{"formula": "nickel monoaluminide", "sg": "C2/m", "case": "(100) facet, slab thickness = 21.4 Å", "xc": "r2SCAN+rVV10", "WF [eV]": 4.61, "experimental value": "NiAl (Pm-3m): work function = 4.8 eV (single crystal, (110) face)"}
{"formula": "CuSnO2", "sg": "P4mm", "case": "nanosheet, 3 monolayers", "xc": "LDA+U", "remark": "doubtful", "WF [eV]": 5.44}
{"formula": "Bi2NiPd", "sg": "P-3m1", "case": "(11-20) facet, slab thickness = 8.5 Å", "xc": "GGA-PBEsol", "WF [eV]": 4.40}
{"formula": "MoNbAs4", "sg": "C2/m", "case": "(100) facet, slab thickness = 16.8 Å", "xc": "GGA-PBE", "WF [eV]": 4.66}
{"formula": "B31 nickel monosilicide", "case": "(001) facet, slab thickness = 5.5 Å", "xc": "GGA-PBE", "WF [eV]": 4.17, "experimental value": "NiSi (Pnma): work function = 4.84 eV"}
{"formula": "MnFeP2S6", "sg": "C2", "case": "sheet, 2 layers", "xc": "r2SCAN+rVV10", "WF [eV]": 5.41}
{"formula": "Lu", "sg": "P63/mmc", "case": "(11-20) surface, 8.6 Å film", "xc": "GGA-PBEsol", "WF [eV]": 3.16, "experimental value": "Lu (hcp, P63/mmc): work function = 3.3 eV"}
{"formula": "VSiC2", "sg": "P3m1", "case": "(11-20) facet, slab thickness = 6.3 Å", "xc": "r²SCAN", "WF [eV]": 4.37}
{"formula": "TiTaO4", "sg": "I-4m2", "case": "(100) surface, 5.9 Å film", "xc": "GGA-PBE", "WF [eV]": 3.47}
{"formula": "3R-NbSe2", "sg": "R3m", "case": "sheet, 4 layers", "xc": "r²SCAN", "WF [eV]": 5.73, "experimental value": "NbSe2 (P63/mmc): work function = 5.9 eV"}
{"formula": "Co2Fe", "case": "(001)-oriented film, approximately 8 Å in thickness, {0001}-oriented in the parent hexagonal frame, ruthenium in place of the outermost iron", "xc": "GGA-PBEsol", "WF [eV]": 5.21}
{"formula": "theta-tantalum nitride", "case": "(11-20) facet, slab thickness = 10.3 Å", "xc": "GGA-PBE", "WF [eV]": 4.43, "experimental value": "TaN (phase not stated): work function = 4.3 eV (film, approximate, gate metal)"}